{"formula": "rhombohedral Ni₃TeO₆", "sg": "R3", "lab value": "volume = 10.34 Å³/atom (diffraction)", "xc": "r2SCAN+rVV10", "atomic volume [Å³/atom]": 10.2}
{"formula": "hexagonal NbCo₃", "sg": "P6₃mc", "lab value": "NbCo3 (phase not stated): formation enthalpy = -14.1 kcal/mol, or -0.153 eV/atom (298 K)", "xc": "RPBE", "ΔE_f [eV/atom]": -0.09}
{"formula": "cubic TiFe", "sg": "Pm3̄m", "lab value": "formation enthalpy = -45 kJ/mol (at 298 K, by solution calorimetry)", "xc": "revPBE", "ΔE_f [eV/atom]": -0.39}
{"formula": "tetragonal HfAu", "sg": "P4/nmm", "xc": "revTPSS", "ΔE_f [eV/atom]": -0.55}
{"formula": "Li2B4O7", "sg": "I41cd", "lab value": "formation enthalpy = -804 kcal/mol (298 K)", "xc": "r2SCAN", "ΔE_f [eV/atom]": -2.58}
{"formula": "half-Heusler HoNiSb", "lab value": "band gap = 0.15 eV (thermal activation gap)", "xc": "HSEsol", "remark": "4f levels left out", "theoretical energy gap [eV]": 0.44}
{"formula": "monoclinic Ca₂AlNbO₆", "sg": "P2₁/c", "xc": "r2SCAN0", "atomic volume [Å³/atom]": 10.9}
{"formula": "K4Ge(P2S6)2", "sg": "C2/c", "xc": "r2SCAN+D4", "ΔE_f [eV/atom]": -0.79}
{"formula": "2H-WSe₂", "xc": "r2SCAN0", "frequency of the highest optical mode at Γ with LO–TO splitting [cm-1]": 325}
{"formula": "B2 TiNi", "lab value": "C44 = 40 GPa (B2)", "xc": "r2SCAN+D4", "second-order elastic constant C33 [GPa]": 205, "second-order elastic constant C44 [GPa]": 48.0, "second-order elastic constant C66 [GPa]": 48.0}
{"formula": "iridarsenite (IrAs₂)", "lab value": "optical gap = 1.0 eV (300 K, direct, approximate)", "xc": "revPBE+D3", "theoretical energy gap [eV]": 0.88}
{"formula": "CsCl-type ScAg", "lab value": "formation enthalpy = -52.5 kJ/mol", "xc": "HSE06+D3", "ΔE_f [eV/atom]": -0.28}
{"formula": "α-Co₂SiO₄", "xc": "r2SCAN0", "second-order elastic constant C33 [GPa]": 326, "second-order elastic constant C44 [GPa]": 58.9, "second-order elastic constant C66 [GPa]": 52.0}
{"formula": "zinc-blende CuCl", "lab value": "volume = 19.90 Å³/atom (diffraction)", "xc": "r2SCAN-L", "atomic volume [Å³/atom]": 19.4}
{"formula": "orpiment (As₂S₃)", "sg": "P2₁/c", "lab value": "formation enthalpy = -83 kJ/mol, or -0.172 eV/atom (orpiment, single crystal, 298 K)", "xc": "r2SCAN+rVV10", "ΔE_f [eV/atom]": -0.17}
{"formula": "tetragonal LaOCl", "sg": "P4/nmm", "lab value": "a = 4.119, c = 6.883 Å", "xc": "MS2", "a [Å]": 4.099, "lattice parameter c [Å]": 6.902}